Computed values

PET-OMAD-S (machine-learned potential) gives ordered Nb0.5Ta0.5Mo [Fm-3m] a bulk elastic modulus of 208 GPa. PET-OMAD-S (machine-learned potential) gives LiMgAgSn [F-43m] a bulk elastic modulus of 56 GPa. PET-OMAD-S (machine-learned potential) predicts that TaMo3 [Cmmm] has a bulk elastic modulus of 239 GPa. PBEsol gives In2AlN3 [I-4m2] a bulk elastic modulus of 156 GPa. PBEsol gives L12 scandium trialuminide a bulk elastic modulus of 92 GPa. When it is measured, the bulk modulus is 99 GPa (L1_2, 298 K). PBEsol predicts that AgAl6 [R-3] has a bulk elastic modulus of 88 GPa. PBEsol predicts that Heusler ScNi2Al has a bulk elastic modulus of 144 GPa. PBEsol gives wurtzite cadmium monosulfide a bulk elastic modulus of 61 GPa. Experiment gives it a bulk modulus of 62 GPa. PBEsol predicts that WPtGe2 [Fm-3m] has a bulk elastic modulus of 204 GPa. PBEsol predicts that half-Heusler TiNiSi has a bulk elastic modulus of 171 GPa. PET-OMAD-S (machine-learned potential) gives niobium monophosphide [I4_1md] a bulk elastic modulus of 176 GPa. As measured, it has a bulk modulus of 207 GPa (synchrotron XRD in a diamond anvil cell). PBEsol gives chalcopyrite-type NaPN2 a bulk elastic modulus of 134 GPa. PET-OMAD-S (machine-learned potential) predicts that Nb2TiC3 [Immm] has a bulk elastic modulus of 261 GPa. PET-MAD-S 1.6 (machine-learned potential) predicts that InScAl2N4 [I-4] has a bulk elastic modulus of 171 GPa. LDA predicts that HfAg2In [Fm-3m] has a bulk elastic modulus of 138 GPa. PBEsol gives cubic BAs [F-43m] (+0.8% uniaxial strain along [001]) a bulk elastic modulus of 138 GPa. As measured, unstrained BAs (cubic, F-43m) has a bulk modulus of 142 GPa (single crystal). PBE gives zincblende cadmium(II) selenide a bulk elastic modulus of 45 GPa. In the lab, CdSe (wurtzite, P63mc) shows a bulk modulus of 53 GPa. PET-OMAD-S (machine-learned potential) gives NaTl-type LiZn [Fd-3m] a bulk elastic modulus of 47 GPa. PBE gives Al2AsP [R-3m] a bulk elastic modulus of 91 GPa. PBEsol predicts that ordered ZnTe0.75S0.25 [P-43m] has a bulk elastic modulus of 56 GPa. r²SCAN gives ordered Hf0.25Zr0.75N [P4/mmm] a bulk elastic modulus of 267 GPa. PBEsol gives platinum [Fm-3m] a bulk elastic modulus of 290 GPa. Measurements on it find a bulk modulus of 278 GPa. PBEsol predicts that hcp rhenium (at a pressure of 8 GPa) has a bulk elastic modulus of 437 GPa. Experimentally, Re (P63/mmc) at ambient pressure has a bulk modulus of 372 GPa (298 K, isothermal). PET-OMAD-S (machine-learned potential) gives rocksalt lead monoselenide (at a pressure of 8 GPa) a bulk elastic modulus of 85 GPa. Experiment gives PbSe (Fm-3m) at ambient pressure a bulk modulus of 54.1 GPa (298 K).